DFT results

crystal  symmetry  case  functional  remark  highest zone-center phonon frequency [cm-1]  lab value
PtCo  #221  -  PW91  without LO-TO splitting  191  -
rock-salt ytterbium monosulfide  #225  -  PET-OMat-S (machine-learned potential)  without LO-TO splitting  270  zone-centre TO phonon 195 cm⁻¹ (300 K)
rock-salt yttrium antimonide  #225  -  PBE  without LO-TO splitting  159  -
InTl5Y2  #139  -  MACE-MPA-0 (machine-learned potential)  without LO-TO splitting  120  -
Sc2O2Se  I4/mmm  -  LDA  without LO-TO splitting  627  -
BN (boron nitride)  -  free-standing 2D crystal  RPBE  without LO-TO splitting  1372  -
Pb2TeS  #166  (0001) in-plane biaxial strain of -1.5%  PBE  without LO-TO splitting  162  -
La2LuAlO6  R-3  -  SevenNet-l3i5 (machine-learned potential)  without LO-TO splitting  681  -
AlIn2Sb2As  #156  (0001) in-plane biaxial strain of +1.2%  r2SCAN  without LO-TO splitting  346  -
AlIn2As2Sb  #156  -2.4% biaxial strain parallel to (0001), zero out-of-plane strain  MACE-MPA-0 (machine-learned potential)  without LO-TO splitting  335  -
In3AsSb2  Imm2  +0.75% uniaxial strain along [100]  PBEsol  without LO-TO splitting  205  -
Si (silicon)  -  -  GFN1-xTB (tight binding)  without LO-TO splitting  440  highest zone-centre phonon 520 cm⁻¹ (Raman scattering)
PbGa4  P4/nbm  -  MACE-MPA-0 (machine-learned potential)  without LO-TO splitting  142  -
VCdSrO4  #107  -  PET-OMat-S (machine-learned potential)  doubtful: it relaxed to a cell whose proportions differ from the given one's by over 8%; without LO-TO splitting  683  -
Ga2S2Te  I41md  at 4 GPa  PET-OMat-S+D3(BJ) (machine-learned potential)  without LO-TO splitting  411  -
TeMoO6  #99  -  PET-OMAD-S (machine-learned potential)  without LO-TO splitting  920  -
MgS (magnesium sulfide)  #156  -  PBE  without LO-TO splitting  408  MgS (Fm-3m): highest zone-centre phonon 240 cm⁻¹ (infrared spectroscopy)
tetragonal BaO2  I4/mmm  -  PBEsol  without LO-TO splitting  919  highest zone-centre phonon 843 cm⁻¹ (powder, Raman)
Ti2SiGe  #10  -1.2% uniaxial strain parallel to [100]  PBE  without LO-TO splitting  340  -
Ge7Si  #25  (100) in-plane biaxial strain of -3%  GFN1-xTB (tight binding)  without LO-TO splitting  333  -
CaSrO4  I422  +3% uniaxial strain along [001]  vdW-DF2  without LO-TO splitting  727  -
beta-molybdenum disilicide  -  (0001) in-plane biaxial strain of +2%  r2SCAN  without LO-TO splitting  418  unstrained MoSi2 (I4/mmm): highest zone-centre phonon 440 cm⁻¹ (Raman scattering)
beta-nickel monoaluminide  -  with the lattice vectors of NiGa  PBE  doubtful: differences from other cells or methods may come from unequal k-meshes, smearings or other settings; without LO-TO splitting  275  -
MgI2 (magnesium iodide)  -  free-standing 2D crystal  PBEsol  without LO-TO splitting  291  -